compound & symmetry & functional & cell volume per atom [Å³ per atom] & measured \\
\hline
orthorhombic CaMgPb & Pnma & r²SCAN+rVV10 & 27.4 & - \\
tetragonal CaCu$_2$Si$_2$ & I4/mmm & GGA-PBEsol & 15.7 & volume = 16.32 Å³/atom (diffraction) \\
triclinic Cu$_8$O$_{23}$Sr$_{16}$ & P-1 & r²SCAN+U & 14.8 & - \\
monoclinic BiNaO$_2$ & C2/c & r²SCAN & 15.5 & volume = 15.60 Å³/atom (diffraction) \\